Simulation summary

Formula  Symmetry  System  lab value  Theory  Calculated band gap Eg [eV]
VNbC2  P-6m2, No. 187  -3% biaxial strain in the (0001) plane, other dimensions held  -  PBE  0.00
Ga2AlP2Sb  P3m1, No. 156  on the lattice of Ga2AlAs2Sb  -  TPSS  0.00
boron nitride (BN)  P-6m2, No. 187  -  optical gap = 6.04 eV (deep-UV cryogenic micro-photoluminescence of the exciton)  GW (G₀W₀@PBE)  5.95
magnesium telluride (MgTe)  Fm-3m, No. 225  started as P3221  MgTe (phase not stated): band gap = 3.49 eV  HSE06@PBE  1.06
SnSSe  -  nanosheet  -  r²SCAN  0.37
Hg2SeTe  P3m1  -  -  HSEsol  0.00
NaRb3H4  Fmm2  -  -  r²SCAN  3.07
ZrSSe  Cm, No. 8  -  ZrSSe (P-3m1): band gap = 1.46 eV (single crystal, n-type, approximate)  HSE06  1.25
Mo4GaS8  F-43m  -  -  PBE  0.00
K2ClI  R-3m, No. 166  -  -  PBEsol  3.61
Sn2SSe3  -  sheet  -  HSE06@PBE  1.45
ScInGaAlO6  R3, No. 146  -3% biaxial strain in the (0001) plane  -  PBE  3.33
hafnium dioxide (HfO2)  P42/nmc, No. 137  at 5 GPa  HfO2 (monoclinic, P21/c) at ambient pressure: band gap = 6.0 eV (approximate)  PBE  4.69
YScAlN3  Imm2, No. 44  -3% biaxial strain in the (010) plane  -  GW (G₀W₀@PBE)  1.27
Hg4Se3S  P-43m, No. 215  +1.2% biaxial strain in the (001) plane  -  rSCAN  0.00
GeMoO5  Pmn21  -  -  PBEsol  0.00
AgAuI2  P3m1, No. 156  -  -  PBE0@PBE  2.30
Cs4BiTaCl12  P-3m1, No. 164  -  -  HSEsol  2.32
Ba2CoZnS4  P4/mmm  -  -  r²SCAN  0.00
KNaHI  P4mm, No. 99  -  -  GW (G₀W₀@PBE)  5.64
YCu2GaO4  P-3m1, No. 164  -  -  HSEsol  1.96
Zn3HgSe4  Pm, No. 6  -  -  r²SCAN+D3(BJ)  1.00
CdI2-type hafnium(IV) selenide  -  -1.5% biaxial strain in the (0001) plane  HfSe2 (P-3m1): band gap = 1.13 eV (n-type)  HSEsol  0.62
SnZrGe2Si2N8  Pm, No. 6  -1.5% biaxial strain in the (010) plane  -  r²SCANh  3.06